First-principles data

Formula & Symmetry & Case & lab value & Theory & Remark & Result \\
\hline
intermetallic ScMn$_{2}$Pt$_{9}$ & P4/mmm & - & - & DFT (r2SCAN) & - & E$_{form}$ -0.71 eV per atom \\
alpha-PdBi2 & C2/m & - & - & DFT (r2SCAN) & - & modulus of rigidity (G) 20 GPa; Young's modulus (Y) 54 GPa \\
calcium lead titanium oxide (CaPbTi$_{2}$O$_{6}$) & Amm2 & - & - & DFT (r2SCAN) & - & K$_{0}$ 91 GPa \\
copper cobalt oxide (Cu$_{2}$CoO$_{5}$) & C2/c & - & - & DFT (r2SCAN) & - & ρ 5.91 g/cm3; ΔE vs. competing phases 101 meV per atom; cohesive energy 4.05 eV per atom \\
intermetallic UOs$_{2}$ & P6$_{3}$/mmc & - & UOs2 (Fd-3m): volume 17.68 Å³/atom (diffraction) & DFT (r2SCAN) & - & mean atomic volume 17.7 Å3/atom \\
Be2SnGeP4 & I-4 & (100) surface & - & DFT (r2SCAN) & - & surface energy 1.13 J/m² \\
intermetallic BaPt$_{2}$SnBi & P2$_{1}$/m & neutral vacant tin site, Sn-rich conditions & - & DFT (r2SCAN) & - & formation enthalpy 2.11 eV \\
chromium aluminum boride (Cr$_{2}$AlB$_{2}$) & Cmmm & (010) face & - & DFT (r2SCAN) & - & surface energy 2.37 J/m² \\
tantalum cobalt boride (TaCoB$_{2}$) & Pnma & - & - & DFT (r2SCAN) & - & mean atomic volume 9.4 Å3/atom \\
In$_{3}$TeSe$_{3}$ & R$\bar{3}$ & - & - & r2SCAN+rVV10 & - & K$_{0}$ 32 GPa \\
(10$\bar{1}$1) Hf$_{3}$GeC$_{2}$ surface & P6$_{3}$/mmc & - & - & DFT (r2SCAN) & - & surface energy 2.23 J/m² \\
CaIrO3-type sodium magnesium fluoride & - & - & - & hybrid DFT (HSE06) & - & calculated direct band gap 9.36 eV \\
iron zirconium tungsten nitride (FeZr$_{24}$W$_{7}$N$_{48}$) & Cm & - & - & DFT (r2SCAN) & the magnetic order is undecided & magnetic moment 0.03 μB per atom \\
(001) Sc$_{9}$As$_{5}$O$_{5}$ surface & P4/n & - & - & DFT (r2SCAN) & - & adsorption energy of the undissociated NH$_{3}$ molecule with the r²SCAN meta-GGA -0.73 eV \\
CaMg15B144N16 & R3m & - & - & DFT (r2SCAN) & - & ρ 2.61 g/cm3; ΔE vs. competing phases 0 meV per atom; cohesive energy 6.10 eV per atom \\
orthorhombic barium bromide & Pnma & - & - & hybrid DFT (HSE06) & - & calculated bandgap energy 5.43 eV \\
yttrium zirconium oxide (YZr$_{3}$O) & Pm$\bar{3}$m & - & - & DFT (r2SCAN) & - & modulus of rigidity (G) 49 GPa; Young's modulus (Y) 128 GPa \\
indium selenide (In$_{3}$Se) & R$\bar{3}$m & - & - & r2SCAN+rVV10 & - & modulus of rigidity (G) 20 GPa; Young's modulus (Y) 51 GPa \\
Y4ThN4 & I4/m & - & - & DFT (r2SCAN) & - & modulus of rigidity (G) 81 GPa; Young's modulus (Y) 201 GPa \\
CaLaMgTaO$_{6}$ & P2$_{1}$ & - & - & r2SCAN+rVV10 & - & vertical energy gap from the conduction band edge to the next band up 0.19 eV; smallest energy separation to the next band among states near the valence band maximum 0.00 eV; m$_{h}$* along the lightest direction 4.74 m₀; highest hole effective mass in any crystal direction 16.46 m₀; abs(E$_{v}$↑ − E$_{v}$↓) 0.00 eV; energy separation between the highest and second-highest valence bands at the VBM k-point 0.17 eV \\
Cu$_{2}$SiTe$_{2}$Se & Cmc2$_{1}$ & nickel in an interstitial position & - & r2SCAN, against HSE06's band edges & - & acceptor transition level relative to the valence band maximum 0.87 eV; depth ΔE of the deepest defect level from the closer of E$_{c}$ and E$_{v}$ 0.14 eV \\
Tb$_{5}$BS$_{4}$ & I4/m & - & - & r2SCAN+rVV10 & - & modulus of rigidity (G) 66 GPa; Young's modulus (Y) 162 GPa \\
2H-molybdenum ditelluride & - & - & - & r2SCAN+rVV10 & - & exfoliation energy 23.2 meV/Å²; exfoliation energy without dispersion correction 4.55 meV/Å² \\
ZnIn2O4 & P4122 & (210) surface & - & DFT (r2SCAN) & - & surface energy 1.19 J/m² \\
ullmannite-type BiIrSe & - & - & - & HSE06+D3 & - & calculated bandgap energy 1.36 eV \\
barium platinum titanium oxide (Ba$_{4}$PtTi$_{3}$O$_{12}$) & R$\bar{3}$m & - & - & hybrid DFT (HSE06) & - & calculated bandgap energy 3.20 eV \\
KV4O8 & I4/m & - & - & DFT (r2SCAN) & - & magnetic moment 0.38 μB per atom \\
CuZn2InSe4 & I-42m & (102) surface & - & DFT (r2SCAN) & on (102), next to In and Se & ΔE‡_diss from H$_{2}$(g) (r²SCAN) 0.88 eV; DFT-r2SCAN energy of side-by-side H$_{2}$ dissociation products 0.27 eV; H$_{2}$ dissociation TS energy (r2SCAN) 0.88 eV \\
(331) intermetallic Ta$_{2}$VOs surface & Fm$\bar{3}$m & - & - & DFT (r2SCAN) & - & surface energy 3.02 J/m² \\
double perovskite La2ZnIrO6 & - & neutral point defect V_{O} & - & DFT (r2SCAN) & - & change in net magnetic moment per vacancy 0.00 μ_B \\
strontium tin arsenide (Sr$_{4}$SnAs$_{4}$) & P$\bar{4}$3n & (110) face & - & r2SCAN+rVV10 & - & surface energy 0.99 J/m² \\
Nb2AlB6 & P6/mmm & - & - & DFT (r2SCAN) & - & modulus of rigidity (G) 162 GPa; Young's modulus (Y) 399 GPa \\